compound, symmetry, case, observed, functional, remark, net magnetization [Bohr magnetons per atom]
FeIrPtNi, P2/m, -, -, PBE, not the ground state, 1.0
Ni2WSb, Fm-3m, -, -, WC, -, 0.0
FeNi3, Pm-3m, constrained to the FePd3 lattice, "unstrained FeNi3 (alloy, Fm-3m): saturation moment per atom 1.226 μB (2 K, SQUID)", optB88-vdW, -, 1.3
La3Ni8Sn4, P63mc, -, -, PBE, -, 0.0